RbKCdO2 (I4mm), (001) in-plane biaxial strain of -3% by r2SCAN meta-GGA -> optical absorption threshold at 10 per micron 3.163 eV, reflectivity at 589 nm 11.66 %, refractive index at a wavelength of 589 nm 2.037, imaginary refractive index (589 nm) 0.005, refractive index at a wavelength of 193 nm 1.224, imaginary refractive index (193 nm) 0.539
CdSnO3 (R32) by SevenNet-l3i5 (machine-learned potential) -> E_form -1.39 eV/atom
CoPt3Ni2Si3 (Imm2), uniaxially strained by +1.5% along [001], zero transverse strain by HISS -> density of states N(E) averaged over approximately E_F ± 0.2 eV 0.368 states/eV per atom
NbTa3Co7Cu (P3m1) by r2SCAN meta-GGA (remark: doubtful: it includes the strain energy of another functional's geometry) -> E_form -0.05 eV/atom
wurtz-stannite Cu2FeSiS4, parallel magnetic moments by HSE06 hybrid DFT -> net magnetization 0.50 μB per atom
C3H5I5NNb (Pna21) by DFT-LDA -> computed electronic band gap 0.83 eV
CeRu2Sb2 (I4/mmm) by DFT (PBEsol) -> spin polarization P close to the Fermi level 72.57 %, maximum local spin moment 0.653 μB
SiO2 (P-3m1) by rVV10 -> computed E_g (direct) 5.844 eV; vs experiment: SiO2 (P42/mnm): optical gap 8.75 eV (single crystal, 290 K, optical absorption threshold)
Ag7Cu (Fmmm) by GFN1-xTB (tight binding) -> shear modulus (VRH average) 19.72 GPa, VRH Young's modulus 55.80 GPa, Poisson's ratio from the Hill-averaged bulk and shear moduli 0.415, longitudinal sound speed in the polycrystalline material 3.825 km s⁻¹, speed of sound (shear waves, polycrystal) 1.460 km s⁻¹, Debye temperature from elastic wave velocities 186.9 K
Sn2MnTe4 (R-3m), with the lattice vectors of Ge2MnTe4 by v2-sregTM -> net magnetization 0.54 μB per atom
La4Ag2PbGa (R-3m) by r2SCAN meta-GGA -> E_form -0.51 eV/atom
C2H8IN (C2/m), under 4.5 GPa pressure by HSE06+D3(BJ) (remark: doubtful) -> orientationally averaged effective hole mass (harmonic average) 1.990 m_0
RhNiAgIr3 (Amm2) by MACE-MPA-0 (machine-learned potential) -> E_form 0.37 eV/atom
ordered In0.5Al0.5P0.5Sb0.5 (P21/m) by DFT (PBEsol) -> softest optical mode frequency at q = 0 (negative if unstable) 23.53 cm-1
zinc-blende MgSe, (001) in-plane biaxial strain of -3% by DFT-LDA -> strain energy 6.688 meV/atom, direction-averaged in-plane stress σ_ip (positive for tension) -1.471 GPa
GaAl4P2As3 (R3m), +3.6% shear strain between [11-20] and [0001] by GFN1-xTB (tight binding) -> strain energy 2.390 meV/atom, shear stress 0.976 GPa
La3SnN2 (I4/mmm) by AM05 -> atomic volume 24.3 Å3/atom
Ba2Ru2O7 (Fd-3m) by SevenNet-0 (machine-learned potential) -> bulk modulus B 138 GPa
In2SSe2 (I41md), under 2 GPa pressure by r2SCAN meta-GGA -> atomic volume 31.0 Å3/atom
Cu3InSnBi (R3) by PET-OMAD-S (machine-learned potential) -> shear modulus (VRH average) 2.84 GPa, VRH Young's modulus 8.42 GPa, elastic tensor component C11 77.46 GPa, elastic tensor component C12 75.61 GPa, elastic tensor component C13 68.05 GPa, elastic tensor component C33 120.1 GPa
HfRh5 (Cmmm) by r2SCAN+rVV10 (remark: doubtful: it includes the strain energy of another functional's geometry) -> E_form -0.49 eV/atom
NiAg2Cu3Sn6 (P3m1) by DFT-LDA -> density of states N(E) averaged over approximately E_F ± 0.4 eV 0.390 states/eV per atom
NbSn4S6Se4 (P3m1) by r2SCAN meta-GGA (remark: doubtful: it includes the strain energy of another functional's geometry) -> E_form -0.56 eV/atom
Ga5AlAs4Sb2 (P3m1), +2.4% biaxial strain in the (0001) plane by r2SCAN0 -> computed E_g (direct) 0.977 eV